DFT results

Compound  Space group  Case  Theory  Remark  Magnetic moment [μB/atom]  measured
Li2FeNiO4  I-4m2  +0.8% biaxial strain in the (110) plane  GGA-PBEsol  -  0.4  -
NaScMn₄As₄  C2/m  +2% (010) biaxial strain, out-of-plane dimension fixed  GGA-PBE  -  0.8  -
CrF₂  P2₁/c  uniaxial strain ∥ [100]: +2.25%  HSEsol  -  1.3  -
Fe₂Pt₃Pd₃  P4mm  -  GGA-PBE  -  1.1  -
PbTi2ZrO6  R32  -  r²SCAN  -  0.2  -
Mn₆AgAlC₂  P4/mmm  -  GGA-PBE  -  1.1  -
NiFe2Cr2O8  Cmce  -  r²SCAN  -  0.6  -
WVSe₄  P6̄m2  keeping the WVS₄ lattice  LDA  -  0.0  -
LiFeF₄  I4₁/amd  -  GGA-PBE  not the ground state  0.8  -
Mn₂ZnTe₃  P3̄m1  uniaxial strain ∥ [0001]: -0.5%  LDA  -  1.2  -
NiFe  P2/m  -  vdW-DF-cx  -  1.6  Fe0.5Ni0.5 (alloy, Fm-3m): saturation moment per atom 1.65 μB (magnetisation)
MgNiO₂  C2/m  (001) biaxial strain, ε = +0.75%  r2SCAN+rVV10  -  0.5  -
Zr3V2S2Se8  P3m1  -  GGA-PBE  -  0.1  -
MnSe  I4̄m2  -3.6% (110) biaxial strain, out-of-plane dimension fixed  GGA-PBE  -  0.0  -
ZnMnPO₅  C2/c  -  PBE+U  -  0.5  -
MnFe2Pd3Ni6  Pmm2  +1.6% biaxial strain in the (001) plane  GGA-PBEsol  -  1.2  -